Computed values

According to optB88-vdW, AgCuSr (P-6m2, #187) (remark: without LO-TO splitting) has a highest zone-center phonon frequency of 176 cm-1. According to AM05, KBC (P63/mmc) (remark: doubtful: the gap is so narrow that the bands may be crossed or inverted) has a theoretical band gap of 0.03 eV. According to HSE06+D3(BJ), Te4Sb3AsBr4 (Cm, #8) (remark: without LO-TO splitting) has a highest zone-center phonon frequency of 216 cm-1. According to r2SCAN, TaHf3Se6Te2 (P2/m, #10) (remark: doubtful: it includes the strain energy of another functional's geometry) has a formation energy of -1.25 eV/atom. According to PBEsol, Ga3BP4 (P-4m2, #115) (biaxially strained by +0.75% in the (001) plane) has a lowest optical phonon at the zone centre (negative if imaginary) of 87.14 cm⁻¹. At the HISS+SOC level, InSnSb (F-43m) (on the lattice of AgSnSb) (remark: without LO-TO splitting) shows a highest zone-center phonon frequency of 142 cm-1. According to MACE-MPA-0 (machine-learned potential), Zr2VMo (R-3m) has a volume of 18.7 Å³/atom. According to PBEsol, Ti2Hf2O (P4/mmm, #123) (+2% uniaxial strain parallel to [110]) has a density of states within about 0.2 eV of the Fermi level of 0.827 states/eV per atom, an energy relative to the unstrained cell of 4.059 meV/atom and a uniaxial stress, positive in tension of 4.368 GPa. At the HSE03 level, AlZnIr2 (P4/mmm, #123) (remark: without LO-TO splitting) shows a highest zone-center phonon frequency of 370 cm-1. According to r2SCAN, wurtzite cadmium telluride (under biaxial strain of +1.5% in the (11-20) plane, other dimensions fixed) has an energy relative to the unstrained cell of 3.749 meV/atom and a mean in-plane stress, positive in tension of 1.292 GPa. According to r2SCAN, In2BaP2 (R-3m, #166) has a density of 5.059 g/cm³, a mean distance to the nearest neighbour of 2.772 Å, a lattice constant a of 4.204 Å, a lattice constant c of 27.59 Å and a mean distance from the Ba site to its 6 nearest neighbours of 3.221 Å. At the PBEsol level, AuCaSrP (F-43m, #216) (remark: doubtful) shows a mean electronic relative permittivity of 27.38, a mean lattice thermal conductivity at 300 K of 1.178 W/(m K), a mean lattice thermal conductivity at 300 K with a single isotope of each element of 1.182 W/(m K) and a long-wavelength refractive index (mean over directions) of 5.232. At the r2SCAN level, NbW (Fd-3m, #227) shows a volume of 16.7 Å³/atom. At the r2SCAN level, Zn2HgBeS4 (R3m, #160) (+0.75% uniaxial strain parallel to [1-100]) shows a volume of 19.7 Å³/atom. At the LDA level, RbPBr6 (C2/m) (+3% biaxial strain in the (001) plane, other dimensions held) (remark: without LO-TO splitting) shows a highest zone-center phonon frequency of 354 cm-1. At the r2SCAN+rVV10 level, ordered Sn0.4Ge0.6S0.4Se0.6 (R3m, #160) (external pressure of 1 GPa) shows a volume of 23.0 Å³/atom. At the r2SCAN level, Zn3Al (R-3m, #166) (biaxially strained by +1.5% in the (0001) plane) (remark: doubtful: the k-mesh, or the interpolation on it, may be too coarse) shows a strain normal to the (0001) plane of -1.601 %. At the LDA level, GaAl2BAs4 (Pm) shows a volume of 19.9 Å³/atom. Measurements on AlB2 (P6/mmm) find a highest zone-centre phonon of 980 cm⁻¹ (hexagonal AlB2-type, Raman scattering). At the rVV10 level, AlB2 (aluminum diboride) (P6/mmm, #191) (remark: without LO-TO splitting) shows a highest zone-center phonon frequency of 972 cm-1. At the PBEsol level, In2AlNSb2 (I-4m2) shows a density of states within about 0.2 eV of the Fermi level of 0.317 states/eV per atom. At the PET-OMat-S+D3(BJ) (machine-learned potential) level, Y2ScN3 (Immm) shows a volume of 13.4 Å³/atom. According to PET-OMat-S (machine-learned potential), ordered MnIn0.5Al0.5 (P4/mmm, #123) has an elastic constant C44 of 76.49 GPa, a Poisson's ratio (Hill average) of 0.216, a longitudinal speed of sound in a polycrystal of 5.103 km/s, a transverse speed of sound in a polycrystal of 3.070 km/s and an elastic Debye temperature of 408.9 K. According to HISS, CoSiSO2 (Pmc21) (at 4 GPa) has a largest spin moment on one atom of 0.986 μB. At the PET-OMat-S (machine-learned potential) level, In2AuAlSb2P2 (P1) shows a lowest optical phonon at the zone centre (negative if imaginary) of 40.46 cm⁻¹. At the HSE06 level, Pb5GeSe6 (C2/m, #12) shows a theoretical smallest direct gap of 0.696 eV. According to MACE-MPA-0 (machine-learned potential), Co3Si2 (R-3m, #166) has a volume of 12.0 Å³/atom. At the r2SCAN-L level, Ir3Rb2CsTe6 (Cm, #8) (remark: doubtful) shows a hole mass (harmonic mean over directions) of 1.234 m_e. At the MACE-MPA-0 (machine-learned potential) level, ordered Sn0.5Si0.5PbO4 (P2/m, #10) shows a volume of 12.4 Å³/atom. At the r2SCAN+D3(BJ)-ATM level, CdBaH2O2F2 (Pm, #6) (remark: doubtful) shows a hole mass (harmonic mean over directions) of 4.136 m_e. According to rev-vdW-DF2, Ta2VNb (Fm-3m, #225) (using the NbVMo2 cell parameters) has a density of states within about 0.2 eV of the Fermi level of 1.425 states/eV per atom and a mean Fermi velocity of 4.942 10⁵ m/s. At the rVV10 level, Mo3Ta4 (P6/mmm, #191) shows a volume of 18.0 Å³/atom. At the PET-OMAD-S (machine-learned potential) level, V2Pd (P4/nmm) shows a lowest optical phonon at the zone centre (negative if imaginary) of 91.31 cm⁻¹.